First-principles data

DFT-PBE run on NiCoPt6Si8 (space group No. 8) finished: atomic volume = 14.7 Å^3/atom
PET-OMat-S (machine-learned potential) run on Ni3Fe2Ru (space group No. 123) finished: atomic volume = 11.7 Å^3/atom
DFT-PBEsol run on CsKAgBiBr6 (space group F-43m) finished: atomic volume = 34.7 Å^3/atom
PET-OMAD-S (machine-learned potential) run on W3Hf3C2N4 (space group No. 150) finished: atomic volume = 10.9 Å^3/atom
MACE-MPA-0 (machine-learned potential) run on PbSn3Te4 (space group No. 221) finished: atomic volume = 33.4 Å^3/atom
Tersoff (force field) run on SiC2 (silicon dicarbide) (space group No. 164) finished: atomic volume = 9.4 Å^3/atom
DFT-PBE run on PdLi2H4 (space group No. 139) finished: atomic volume = 9.5 Å^3/atom
DFT-PBEsol run on CuAg2Co (space group No. 12) finished: atomic volume = 14.0 Å^3/atom
Stillinger-Weber (force field) run on Zn4HgSe3Te2 (space group No. 160) finished: atomic volume = 25.8 Å^3/atom
DFT-PBE run on GaAl3As4 (space group No. 215) finished: atomic volume = 23.6 Å^3/atom
DFT-PBEsol run on Ti2SiGe3 (space group C2) finished: atomic volume = 15.1 Å^3/atom
DFT-r2SCAN run on MoHfGaAlO8 (space group No. 8) finished: atomic volume = 12.2 Å^3/atom
DFT (LDA) run on nisbite (nickel diantimonide) finished: atomic volume = 20.3 Å^3/atom [expt.: volume = 19.00 Å³/atom (diffraction)]
DFT-PBEsol run on Ca3SiO (space group No. 74) finished: atomic volume = 20.3 Å^3/atom [expt.: Ca3SiO (Pnma): volume = 20.98 Å³/atom (diffraction)]
DFT (LDA) run on Al4P3As (space group No. 38) finished: atomic volume = 20.6 Å^3/atom
CHGNet 0.3.0 (machine-learned potential) run on cubic SrTiO3 (space group Pm-3m) finished: atomic volume = 12.3 Å^3/atom [expt.: volume = 11.91 Å³/atom (diffraction)]